DFT results

## Au2 Ba1 [P6/mmm]
DFT (PBE) results
calculated energy gap: 0.00 eV

## Cu [Fm-3m], (001) surface, 14.3 Å film
DFT (PBE) results
calculated energy gap: 0.00 eV
experimental value: bulk Cu (Fm-3m): band gap 0 eV (a metal, no gap)

## O4 Si1 Sn1, (100)-cut slab, roughly 9 angstroms thick, using the ordered phase's crystallographic axes
HSE06@PBE results
calculated energy gap: 3.59 eV

## Fe4 Ni1, (100)-cut slab, approximately 12 Å thick, {211} in cubic notation
PBE+rVV10L results
calculated energy gap: 0.00 eV

## wurtzite CdTe [P63mc], (10-10) surface, 16.1 Å thin film
PBE0@PBE results
calculated energy gap: 2.38 eV
experimental value: CdTe (wurtzite, P63mc): band gap 1.53 eV (nanostructure, micro-photoluminescence)

## alpha-SnS, 2D sheet, 3L
HSE06@PBE results
remark: doubtful
calculated energy gap: 1.32 eV
experimental value: SnS (orthorhombic monolayer, Pnma): optical gap 1.4 eV (monolayer, UV-visible absorption)

## alpha-cristobalite SiO2, (001) surface, 7.1 Å thin film
DFT (PBE) results
calculated energy gap: 3.59 eV
experimental value: bulk SiO2 (quartz, P3121): band gap 9.0 eV (approximate)

## As2 Ga1 In1 [Pmn21], (100) surface, 4.2 Å thin film
LAK results
calculated energy gap: 1.89 eV
experimental value: bulk Ga0.5In0.5As (alloy, F-43m): band gap 0.75 eV

## rock-salt SiC [Fm-3m]
r2SCAN+rVV10 results
calculated energy gap: 0.00 eV
experimental value: SiC (2H, P63mc): band gap 3.2 eV

## Ag2 Al1 In1 Se4 [I-4]
HSE06@PBE results
calculated energy gap: 1.47 eV

## Mg1 Pb1 S2 [Pmmn], (010) surface, 14.2 Å thin film
HSE06@PBE results
calculated energy gap: 1.93 eV

## Ge7 S1 Se5 Sn1 Te2 [Pm]
HSE06@PBE results
calculated energy gap: 0.79 eV